Crystal  Space group  System  Method  Remark  Result  experiment
Ba2MnTeO6  Fm-3m, cubic  -  PBE0  not the ground state  total magnetic moment per atom 0.5 μ_B/atom  -
GeSi5N8  F-43m  at 4 GPa  GFN1-xTB (tight binding)  -  volume 9 Å³ per atom  -
Co2CdGe2  P-3m1, trigonal  -  SevenNet-l3i5 (machine-learned potential)  -  incompressibility 122 GPa  -
SnSi5C6  C222, orthorhombic  -  r2SCAN  -  speed of sound (longitudinal, polycrystalline) 10.38 km/s; S-wave velocity of the polycrystalline material 6.528 km/s; elastic-constant Debye temperature T_D 957.9 K  -
ordered InP0.4As0.6  I-4m2, tetragonal  -  PET-OMAD-S (machine-learned potential)  -  incompressibility 57 GPa  -
BaMn2PAs  I4mm  -  PBEsol  -  electronic density of states near the Fermi level (within about 0.2 eV) 0.629 states/eV per atom; spin polarisation near the Fermi level -26.36 %; shear modulus (VRH average) 48.41 GPa; Young's modulus (Voigt–Reuss–Hill average) 122.7 GPa; elastic stiffness constant C11 141.3 GPa; elastic stiffness constant C12 69.51 GPa  -
Al3P2As  C222, orthorhombic  -  GFN1-xTB (tight binding)  -  volume 21 Å³ per atom  -
Cu2MnSiSe2Te2  Fmm2, orthorhombic  -  HSE06  -  D_calc 5.219 g cm⁻³; average nearest-neighbor distance ⟨d_NN⟩ 2.437 Å; a-axis lattice constant 8.302 Å; unit-cell edge length b 8.392 Å; unit-cell parameter c 11.38 Å; average nearest-neighbor distance at the 4-coordinate Mn site 2.684 Å  -
LiPtIn2  Fm-3m, cubic  -  HSE06  -  electronic density of states near the Fermi level (within about 0.2 eV) 0.202 states/eV per atom; mean magnitude of the group velocity on the Fermi surface 13.47 10⁵ m/s  -
Sr2Ca2Mg2AsP3  Cm  +0.75% shear strain between [001] and [010]  PBEsol  -  lowest q = 0 optical phonon frequency ν_opt (minus sign if imaginary) 81.84 1/cm  -
InGa5BSb7  R3m, rhombohedral  -  PET-OMAD-S (machine-learned potential)  -  lowest q = 0 optical phonon frequency ν_opt (minus sign if imaginary) 22.28 1/cm  -
YAuP2  I-4m2, tetragonal  -  LDA  -  E_f -0.8 eV atom⁻¹  -
TiV2Mo  Fm-3m, cubic  -  PET-OMAD-S (machine-learned potential)  without LO-TO splitting  highest-frequency Γ mode without LO–TO splitting 283 1/cm  -
Y2ZrRh3  P-3m1, trigonal  -  r2SCAN  -  electronic density of states near the Fermi level (within about 0.2 eV) 0.594 states/eV per atom; orientationally averaged unscreened plasma frequency 4.595 eV; bare in-plane plasma frequency ω_p,ab 4.684 eV; intraband plasma frequency ω_p (E ∥ c) 4.410 eV; direction-averaged ρλ 13.71 10⁻¹⁶ Ω m²; ρλ perpendicular to the c-axis 13.24 10⁻¹⁶ Ω m²  -
SrSnS2  R-3m, rhombohedral  -  evGW0@r²SCAN  -  theoretical E_gap 2.1 eV  -
HfTi2Zn  P4/mmm, tetragonal  -  PBEsol  -  E_f -0.1 eV atom⁻¹  -
Co2FeAl  Fm-3m  -3.6% uniaxial strain along [001]  r2SCAN  -  D_calc 7.447 g cm⁻³; average nearest-neighbor distance ⟨d_NN⟩ 2.442 Å; shortest bond length from Al to its first coordination sphere 2.442 Å; longest Al bond length in the first coordination shell 2.442 Å; mean transverse normal strain 1.227 %  -
Cu4Mg2SiGeS8  Pm, monoclinic  -  HSE06  -  volume 19 Å³ per atom  -
CuCd2GaSe4  I-42m, tetragonal  -  PBEsol  -  volume 25 Å³ per atom  -
lanthanum oxyselenide  P-3m1, trigonal  P = 2 GPa  r2SCAN  -  volume 20 Å³ per atom  La2O2Se (P-3m1) at ambient pressure: volume = 20.44 Å³/atom (diffraction)
ordered Cd0.8Hg0.2Te  R3m, rhombohedral  shear strain of +4.5% between the [11-20] and [0001] directions  AM05  doubtful: the gap is so narrow that the bands may be crossed or inverted  theoretical E_g^dir 0.150 eV  unstrained Cd0.8Hg0.2Te (alloy, F-43m): band gap = 1.05 eV (300 K, optical transmission)
Pb3SnO6  R-3, rhombohedral  -  r2SCAN  -  static dielectric constant κ 58  -
ScNbRu4  F-43m, cubic  -  PBEsol  -  electronic density of states near the Fermi level (within about 0.2 eV) 1.093 states/eV per atom; shear modulus (VRH average) 72.02 GPa; Young's modulus (Voigt–Reuss–Hill average) 196.7 GPa; elastic stiffness constant C11 313.3 GPa; elastic stiffness constant C12 208.6 GPa; elastic stiffness constant C44 89.20 GPa  -
InAlGaP3  Cc, monoclinic  -  SOGGA11-X  -  theoretical E_gap 4.1 eV  -